Simulation summary

According to r2SCAN, RbInHfF6 (P-31c) has an effective mass of holes in the a–b plane of 3.0 m₀ and a hole effective mass along the c axis of 0.53 m₀. At the r2SCAN level, ZrIrPdSn (F-43m) shows a mean atomic volume of 18 Å^3/atom. At the r2SCAN level, IrPt$_{2}$Zn$_{6}$ (C2/m) (remark: metallic, and in good metals electrons carry most of the heat) shows a bulk/shear modulus ratio of 2.66, a speed of sound (longitudinal) of 4.19 km s⁻¹, a transverse wave speed c$_{T}$ of 2.10 km s⁻¹, an average elastic wave velocity v$_{m}$ of 2.35 km s⁻¹, a Debye temperature θ$_{D}$ of 290 K and a minimum lattice thermal conductivity κ$_{min}$ of 0.80 W/(m K). According to r2SCAN, Ag$_{7}$Te (Fm-3m) has a reflectance at 450 nm of 59 %, a reflectance at 550 nm of 72 %, a reflectance at 633 nm of 78 % and a reflectance at 650 nm of 79 %. According to r2SCAN, ordered Sc$_{3}$In$_{0.5}$Ga$_{0.5}$ (P4/mmm) has a Re(ε) at 633 nm of -6.7 and an imaginary part of the dielectric function at 633 nm of 17. According to r2SCAN, ScNi$_{12}$Sn$_{3}$ (P4/mmm) has a mean atomic volume of 13 Å^3/atom. According to r2SCAN, CaPt4P2 (P42/mnm) has a Pt 5d orbital occupancy per atom of 8.9, an occupied Pt 5d band centre relative to E$_{F}$ of -3.88 eV, a P 3p orbital occupancy per atom of 3.7 and an occupied P 3p band centre relative to E$_{F}$ of -5.55 eV. According to r2SCAN, Co$_{3}$As (Cmcm) has a mean net atomic charge of Co from Bader analysis of 0.18 e and a mean net atomic charge of As from Bader analysis of -0.53 e. According to r2SCAN, LaAg$_{2}$Si$_{2}$ (P4/nmm) has a N_5d(E$_{F}$) of La in states/(eV·La atom) of 0.45, a N_4f(E$_{F}$) of La in states/(eV·La atom) of 0.085, a N_4d(E$_{F}$) of Ag in states/(eV·Ag atom) of 0.087 and a N_3p(E$_{F}$) of Si in states/(eV·Si atom) of 0.36. According to r2SCAN, Ca$_{2}$PtAl$_{3}$ (P6$_{3}$/mmc) has a principal component of the electric field gradient at the calcium site of 1.38 ×10²¹ V/m², an EFG asymmetry parameter η at the Ca site of 0.00, an abs(C$_{Q}$) for Ca of 1.36 MHz, a highest NQR transition frequency for Ca of 0.292 MHz, a principal component of the electric field gradient at the aluminum site of -1.42 ×10²¹ V/m² and an EFG asymmetry parameter η at the Al site of 0.10. According to r²SCAN+rVV10, C$_{28}$H$_{26}$Mn$_{2}$N$_{4}$O$_{10}$ (P-1) has a C 2p orbital occupancy per atom of 2.5, a VBM-referenced center of mass of the occupied C 2p partial DOS of -6.18 eV, an O 2p orbital occupancy per atom of 4.8 and a VBM-referenced center of mass of the occupied O 2p partial DOS of -4.69 eV. At the r2SCAN level, Sr$_{2}$YNi$_{9}$ (R-3m) shows a site-resolved magnetic moment (Sr) of -0.04 μB and a site-resolved magnetic moment (Y) of -0.07 μB. According to r²SCAN+rVV10, Cd$_{2}$PoSe (P-4m2) has a VB1–VB2 splitting of 0.00 eV. According to r²SCAN+rVV10 shifted to the HSE06 gap, CdSb (Pbca) has a long-wavelength refractive index of 4.33, an electronic dielectric constant of 18.8, a refractive index at 589 nm of 5.76, an optical anisotropy Δn in the long-wavelength limit of 0.220, a double refraction for 589 nm light of 2.303 and a direct optical absorption onset E$_{onset}$ at 1 μm⁻¹ of 0.88 eV. In the lab, CdSb (Pbca) shows a refractive index of 4.56 (single crystal, along c, polarised mid-infrared interference fringes). At the r2SCAN level, PtIn$_{3}$Ga$_{3}$Ge$_{2}$ (P-62m) shows a Ga 4s orbital occupancy per atom of 1.2, an occupied Ga 4s band centre relative to E$_{F}$ of -5.87 eV, a Ga 4p orbital occupancy per atom of 1.9, an occupied Ga 4p band centre relative to E$_{F}$ of -4.44 eV, a Ge 4s orbital occupancy per atom of 1.4 and an occupied Ge 4s band centre relative to E$_{F}$ of -8.10 eV. At the r2SCAN level, HfTi$_{2}$AlN (P4/mmm) shows an interband ε$_{2}$ at 0.5 eV of 54, an interband ε$_{2}$ at 0.75 eV of 35, an interband ε$_{2}$ at 1 eV of 29, an interband ε$_{2}$ at 1.25 eV of 24, an interband ε$_{2}$ at 1.5 eV of 18 and an interband ε$_{2}$ at 2 eV of 19. According to r²SCAN+rVV10, Tl3OsCl7 (Cm) has a mean atomic volume of 29 Å^3/atom. At the r²SCAN+rVV10 level, Cs$_{2}$Au$_{2}$Se$_{3}$ (C2/c) shows a NN Au–Se separation of 2.42 angstrom and a NN Cs–Se separation of 3.61 angstrom. At the r²SCAN+U+rVV10 level, RbAgNiCl$_{6}$ (P312) shows an effective mass of holes in the a–b plane of 4.3 m₀. According to r2SCAN, BaHf$_{4}$N$_{6}$ (Cmcm) has a VB1–VB2 splitting of 0.00 eV. At the r2SCAN level, Ag$_{2}$MgF$_{5}$ (Pbcn) shows a fractional change in magnetic moment per fractional change in volume of 0.02 and a bulk modulus (K) of 32.6 GPa. At the r²SCAN+rVV10 level, Ba3InSb3 (Cmce) shows a hole effective mass along the c axis of 0.26 m₀, an effective mass of holes in the b direction of 0.89 m₀ and a m$_{h}$* (∥ a) of 1.3 m₀. According to r2SCAN, Ti2BiS (R-3m) has a principal component of the electric field gradient at the titanium site of -0.40 ×10²¹ V/m², an EFG asymmetry parameter η at the Ti site of 0.00, an abs(C$_{Q}$) for Ti of 2.38 MHz, a highest NQR transition frequency for Ti of 0.510 MHz, a principal component of the electric field gradient at the bismuth site of -31.1 ×10²¹ V/m² and an EFG asymmetry parameter η at the Bi site of 0.00. At the r2SCAN level, Y$_{4}$Ag$_{3}$In$_{2}$ (C2/m) shows an interband ε$_{2}$ at 3 eV of 11 and an interband ε$_{2}$ at 5 eV of 5.6.